First-principles data

According to PBEsol, a neutral Mg-on-Cd antisite (site 1 of 2) in MgCd2HgS4 [Pm] (32-atom cell) has a calculated widest gap near the Fermi level of 1.161 eV and a calculated gap between filled and empty levels of 1.161 eV.

At the TASK level, SnSi2As4 [No. 111] shows a calculated widest gap near the Fermi level of 0.344 eV and a calculated gap between filled and empty levels of 0.344 eV.

According to LC-ωPBE, Te_S (site 3 of 5) in ZrSn3S5Se3 [No. 156] (1/15 substitution) has a calculated widest gap near the Fermi level of 6.145 eV and a calculated gap between filled and empty levels of 6.145 eV.

At the rev-vdW-DF2 level, P substituting for S in AlSCl [C2/m] (1 in 12) shows a calculated widest gap near the Fermi level of 2.526 eV and a calculated gap between filled and empty levels of 0.605 eV.

At the HSE06 level, H_O (5-fold site) in calcium metagermanate perovskite [No. 62] (1/24 substitution) shows a calculated widest gap near the Fermi level of 3.748 eV and a calculated gap between filled and empty levels of 0.000 eV.

Measurements on MgSe (zincblende, F-43m) find a band gap of 4.0 eV. At the HSE06 level, B4 magnesium selenide shows a calculated widest gap near the Fermi level of 3.651 eV and a calculated gap between filled and empty levels of 3.651 eV.

According to PBEsol, Sr2AlBiO6 [No. 14] has a calculated widest gap near the Fermi level of 2.874 eV and a calculated gap between filled and empty levels of 1.210 eV.

At the vdW-DF2 level, a neutral Al vacancy in TiAl2Cl8 [C2/c] (44-atom cell) shows a calculated widest gap near the Fermi level of 1.814 eV and a calculated gap between filled and empty levels of 0.049 eV.

According to LDA, neutral Vac_N (site 3 of 3) in K2FeCuC6N6 [No. 2] (32 atoms/cell) has a calculated widest gap near the Fermi level of 1.773 eV and a calculated gap between filled and empty levels of 0.000 eV.

At the HSE06 level, delafossite copper indium oxide [No. 166] shows a calculated widest gap near the Fermi level of 1.683 eV and a calculated gap between filled and empty levels of 1.683 eV.

At the HLE16 level, Cl_Te in CuAlSeTe [No. 9] (1/8 substitution) shows a calculated widest gap near the Fermi level of 1.793 eV and a calculated gap between filled and empty levels of 0.000 eV.

According to HSE06, neutral Vac_S (next to 2 Mg and 2 Zn) in MgZn2S3 [No. 157] (36 atoms/cell) has a calculated widest gap near the Fermi level of 3.186 eV and a calculated gap between filled and empty levels of 3.186 eV.

Measurements on undoped B3Si (Imma) find a band gap of 2.0 eV (diffuse reflectance). According to DD-RSH-CAM, Zn substituting for B (site 4 of 4) in B3Si [C2/m] (1 in 48) (remark: doubtful: a hybrid seldom loses a moment, so this one has probably kept a false state from its start) has a calculated widest gap near the Fermi level of 0.675 eV, a calculated gap between filled and empty levels of 0.000 eV, a net spin moment of the cell of 0.000 μB and a largest spin moment on one atom of 0.000 μB.

At the HSE06 level, Zr_Nb in Mg3Nb6O11 [No. 164] (1/12 substitution) shows a calculated widest gap near the Fermi level of 0.574 eV and a calculated gap between filled and empty levels of 0.000 eV.

According to LDA, Bi_Te (site 6 of 6) in Cd5Zn2STe6 [No. 1] (1/12 substitution) has a calculated widest gap near the Fermi level of 0.268 eV and a calculated gap between filled and empty levels of 0.000 eV.

At the r2SCAN+D3(BJ)-ATM level, Zn substituting for Al in Al4PAs2Sb [I-42m] (1 in 16) shows a calculated widest gap near the Fermi level of 1.417 eV and a calculated gap between filled and empty levels of 0.000 eV.

When undoped In0.25Ga0.75Sb (alloy, F-43m) is measured, the band gap is 0.5 eV (polycrystal, 300 K, electrical and optical). At the HSE06 level, neutral Vac_Ga (site 2 of 3) in ordered In0.25Ga0.75Sb [No. 6] (32 atoms/cell) shows a calculated widest gap near the Fermi level of 0.338 eV and a calculated gap between filled and empty levels of 0.000 eV.

As measured, NpAl3 (Pm-3m) has an ordered moment of 1.2 μB (AuCu3 type, for Np, neutron diffraction or Mössbauer). According to r2SCANh, NpAl3 [No. 221] has a calculated widest gap near the Fermi level of 0.535 eV, a calculated gap between filled and empty levels of 0.535 eV and a largest spin moment on one atom of 3.792 μB.

According to r2SCAN0, neutral Vac_Te (site 1 of 2) in ordered Cd0.5Hg0.5Se0.25Te0.75 [No. 25] (32 atoms/cell) has a calculated widest gap near the Fermi level of 2.139 eV and a calculated gap between filled and empty levels of 2.139 eV.

According to MS1, Te_S in palladous sulfate (PdSO4) [No. 15] (1/8 substitution) has a calculated widest gap near the Fermi level of 1.623 eV and a calculated gap between filled and empty levels of 1.623 eV.

At the DD-r2SCANH level, Zn2PBr [No. 122] shows a calculated widest gap near the Fermi level of 3.338 eV and a calculated gap between filled and empty levels of 3.338 eV.

According to rev-vdW-DF2, Hf3PtS8 [No. 164] has a calculated widest gap near the Fermi level of 0.670 eV and a calculated gap between filled and empty levels of 0.670 eV.

At the PBEsol level, P_S (5-fold site) in RbAlS2 [No. 40] (1/16 substitution) shows a calculated widest gap near the Fermi level of 2.264 eV and a calculated gap between filled and empty levels of 0.729 eV.

According to PBEsol, rubidium nickel tribromide (RbNiBr3) [No. 194] (remark: not the ground state) has a calculated widest gap near the Fermi level of 0.539 eV and a calculated gap between filled and empty levels of 0.539 eV.